{"compound": "antiperovskite AlLa₃C", "method": "HSEsol", "N(E) within ~0.2 eV of EF [states/eV per atom]": 0.458}
{"compound": "VWTa₂C₄", "space_group": "Amm2, #38", "method": "HSE", "N(E) within ~0.2 eV of EF [states/eV per atom]": 0.474}
{"compound": "AlCu₂Ti", "space_group": "P4/mmm, #123", "method": "HSE", "N(E) within ~0.2 eV of EF [states/eV per atom]": 0.574, "mean Fermi velocity ⟨vF⟩ [10⁵ m/s]": 5.196}
{"compound": "AlLi₂BaS₄", "space_group": "I222, #23", "method": "r²SCAN", "N(E) within ~0.2 eV of EF [states/eV per atom]": 1.023}
{"compound": "TaMo4N5", "space_group": "Amm2", "method": "r2SCAN+SOC", "N(E) within ~0.2 eV of EF [states/eV per atom]": 0.484}
{"compound": "Al₃Pd₂Sc", "space_group": "P6/mmm, #191", "method": "r²SCAN", "N(E) within ~0.2 eV of EF [states/eV per atom]": 0.404}
{"compound": "Ru₂LaSi₂N", "space_group": "I4/mmm, #139", "system": "uniaxially strained by +3% along [110], zero transverse strain", "method": "optB88-vdW", "N(E) within ~0.2 eV of EF [states/eV per atom]": 0.256, "energy difference ΔE with respect to the unstrained lattice [meV per atom]": 11.00, "uniaxial stress (+ tensile, − compressive) [GPa]": 7.053}
{"compound": "TiSTe", "space_group": "P6̄m2, #187", "system": "P = 1.5 GPa", "method": "r2SCAN+D3(BJ)", "N(E) within ~0.2 eV of EF [states/eV per atom]": 0.658, "spin polarisation near the Fermi level [%]": 25.20, "largest atomic spin magnetic moment [Bohr magnetons]": 0.123}
{"compound": "Ru₄FeMnTi₂", "space_group": "I4/mmm, #139", "method": "r2SCAN+rVV10", "N(E) within ~0.2 eV of EF [states/eV per atom]": 0.542, "spin polarisation near the Fermi level [%]": 64.07, "largest atomic spin magnetic moment [Bohr magnetons]": 3.523}
{"compound": "Hf2AlSiGe", "space_group": "Imm2", "method": "r2SCAN+SOC", "N(E) within ~0.2 eV of EF [states/eV per atom]": 0.349}
{"compound": "RhTa₅", "space_group": "P4/mmm, #123", "system": "biaxial ε∥ = +2%, (001) plane", "method": "SCAN+rVV10", "N(E) within ~0.2 eV of EF [states/eV per atom]": 0.736, "energy difference ΔE with respect to the unstrained lattice [meV per atom]": 12.51, "mean in-plane normal stress in the tension-positive convention [GPa]": 6.059}
{"compound": "L21 AlCo₂V", "lab value": "ordered moment 0.92 μB (for Co)", "method": "AM05", "N(E) within ~0.2 eV of EF [states/eV per atom]": 0.618, "mean Fermi velocity ⟨vF⟩ [10⁵ m/s]": 2.182, "spin polarisation near the Fermi level [%]": 65.22, "largest atomic spin magnetic moment [Bohr magnetons]": 0.874}
{"compound": "La₂Sc", "space_group": "C2/c, #15", "method": "HISS+SOC", "N(E) within ~0.2 eV of EF [states/eV per atom]": 1.340}
{"compound": "V₂Hf₂N₃", "space_group": "Imm2, #44", "method": "HSE", "N(E) within ~0.2 eV of EF [states/eV per atom]": 0.398}
{"compound": "Sc3AlC", "space_group": "P63/mmc", "method": "r²SCAN", "N(E) within ~0.2 eV of EF [states/eV per atom]": 0.277}
{"compound": "Ti₄BN₃", "space_group": "Pm3̄m, #221", "system": "lattice parameters set to Hf₄BN₃ values", "method": "LDA", "N(E) within ~0.2 eV of EF [states/eV per atom]": 0.454}